orthorhombic CaSnO3: calculated and measured properties

Density
- calculated, DFT-PBE: 5.351 g/cm³
- calculated, r²SCANh: 5.6 g/cm³
- calculated, DFT-HSE06: 5.57 g/cm³
- calculated, r²SCAN+rVV10: 5.6 g/cm³
- calculated, DFT (LDA): 5.7 g/cm³
- calculated, DFT-r2SCAN: 5.55 g/cm³
- calculated, r²SCAN+U: 5.55 g/cm³
- lab: 5.572 g/cm³ (perovskite type, X-ray cell volume)

Bulk modulus
- calculated, PBE0: 168 GPa
- calculated, revPBE+D3: 147 GPa
- calculated, r²SCANh: 173 GPa
- calculated, DFT-PBEsol: 156 GPa
- calculated, DFT (LDA): 171 GPa
- calculated, PET-MAD, Reuss's bound at 300 K, on a structure that the potential relaxed and DFT didn't: 153 GPa
- calculated, PET-OMat, Reuss's bound at 300 K, on a structure that the potential relaxed and DFT didn't: 134 GPa
- calculated, DFT-HSE06: 167 GPa
- calculated, HSE06+D3: 177 GPa
- calculated, DFT-r2SCAN: 166 GPa
- calculated, vdW-DF2: 130 GPa
- calculated, rVV10: 144 GPa
- calculated, optB88-vdW: 150 GPa
- calculated, DFT-PBE: 143 GPa
- lab: 166 GPa (powder, ultrasonic interferometry)
- lab: 163 GPa (high-pressure diffraction)
- lab: 167.2 GPa (powder, ultrasonic interferometry)

Longitudinal speed of sound
- calculated, DFT-r2SCAN: 7.17 km/s
- lab: 6.97 km/s (orthorhombic, polycrystal)